First-principles data

CdZnSSe [P3m1] | Stillinger-Weber (force field) | volume: 23.8 Å³/atom
rhombohedral GaN<sub>2</sub>Y [R-3m] | GGA-PBE | volume: 12.3 Å³/atom
delafossite CoO<sub>2</sub>Pt, 3 GPa | PET-MAD-S 1.6 (machine-learned potential) | volume: 10.1 Å³/atom
trigonal AgAu<sub>2</sub>InSn [P3m1], (10-10) biaxial strain, ε = +1.2% | GGA-PBE | volume: 22.7 Å³/atom
trigonal CGe<sub>2</sub>Si<sub>2</sub>Sn [P3m1] | vdW-DF-C09 | volume: 18.3 Å³/atom
W2S3Se [P-3m1] | GFN1-xTB (tight binding) | volume: 17.5 Å³/atom
cotunnite-type BaH<sub>2</sub> | GGA-PBEsol | volume: 17.8 Å³/atom [experiment: volume = 18.54 Å³/atom (diffraction)]
Al3NP2 [P3m1], -1.5% biaxial strain in the (0001) plane | GGA-PBE | volume: 16.8 Å³/atom
tetragonal AsBaNi<sub>2</sub>P [P4mm], under uniaxial strain of -1.6% in the [110] direction | GGA-PBE | volume: 19.4 Å³/atom
hexagonal AlN [P-6m2] | PET-OMat-S (machine-learned potential) | volume: 8.9 Å³/atom [experiment: AlN (P63mc): volume = 10.43 Å³/atom (diffraction)]
orthorhombic O<sub>6</sub>Si<sub>2</sub>Ti [C222] | rigid-ion Morse (force field) | volume: 15.5 Å³/atom
CoCuIn3 [P3m1], -1% biaxial strain in the (11-20) plane | GGA-PBE | volume: 18.6 Å³/atom
Na2WO4 [Cmcm] | r²SCAN | volume: 15.0 Å³/atom [experiment: Na2WO4 (Fd-3m): volume = 13.59 Å³/atom (298 K, diffraction)]
Pb2HgSn2Te5 [P4mm] | PET-MAD-S 1.6 (machine-learned potential) | volume: 32.2 Å³/atom
rhombohedral BN<sub>2</sub>Sb [R3m] | PET-OMat-S (machine-learned potential) | volume: 10.8 Å³/atom
CsCl-type InRh | GGA-PBE | volume: 16.9 Å³/atom [experiment: volume = 16.32 Å³/atom (diffraction)]
trigonal ordered Sn<sub>0.25</sub>Si<sub>1.25</sub>Ge<sub>0.5</sub>C [P3m1], under uniaxial strain of +2.4% in the [1-100] direction | GGA-PBE | volume: 14.8 Å³/atom
alpha-H<sub>2</sub>Mg [P4<sub>2</sub>/mnm] | LDA | volume: 9.7 Å³/atom [experiment: volume = 10.27 Å³/atom (diffraction)]
orthorhombic NiPdPtRu<sub>3</sub> [Pmm2], (001) biaxial strain, ε = -1% | CHGNet 0.3.0 (machine-learned potential) | volume: 13.9 Å³/atom
monoclinic Al<sub>3</sub>GaN<sub>6</sub>Sc<sub>2</sub> [Cm] | optB88-vdW | volume: 9.8 Å³/atom
hexagonal Mn<sub>3</sub>Pt<sub>2</sub>W<sub>3</sub> [P-6m2], (11-20) biaxial strain, ε = +3% | PET-OMat-S (machine-learned potential) | volume: 14.7 Å³/atom
hexagonal GaTi<sub>2</sub> [P6<sub>3</sub>/mmc] | r²SCAN | volume: 16.0 Å³/atom [experiment: volume = 16.15 Å³/atom (diffraction)]
rock-salt AlAs [Fm-3m] | GGA-PBEsol | volume: 18.1 Å³/atom [experiment: AlAs (F-43m): volume = 22.67 Å³/atom (diffraction)]
Mn2STe [P3m1] | GGA-PBE | volume: 19.6 Å³/atom
TaWMo [Fmm2], -1.5% uniaxial strain along [100] | PET-OMat-S (machine-learned potential) | volume: 16.5 Å³/atom
monoclinic CoIrSi<sub>2</sub> [P2<sub>1</sub>] | GGA-PBEsol | volume: 12.0 Å³/atom
rhombohedral ordered In<sub>1.5</sub>Al<sub>0.5</sub>O<sub>3</sub> [R3], under uniaxial strain of -0.75% in the [1-100] direction | SevenNet-0 (machine-learned potential) | volume: 12.0 Å³/atom
NaSiVO5 [C2/c] | PBE+U | volume: 11.4 Å³/atom
orthorhombic B<sub>2</sub>C<sub>5</sub>Cr<sub>2</sub>Lu<sub>5</sub> [Cmmm] | GGA-PBE | volume: 13.6 Å³/atom
monoclinic ordered Mg<sub>0.5</sub>Zn<sub>0.5</sub>O [C2/m], under uniaxial strain of -1% in the [001] direction | MACE-MPA-0 (machine-learned potential) | volume: 9.9 Å³/atom
CdHgBiCl [P3m1], at 0.5 GPa | GGA-PBE | volume: 36.8 Å³/atom
monoclinic I<sub>2</sub>O<sub>6</sub>Zn [P2<sub>1</sub>] | PET-MAD-S 1.6 (machine-learned potential) | volume: 14.6 Å³/atom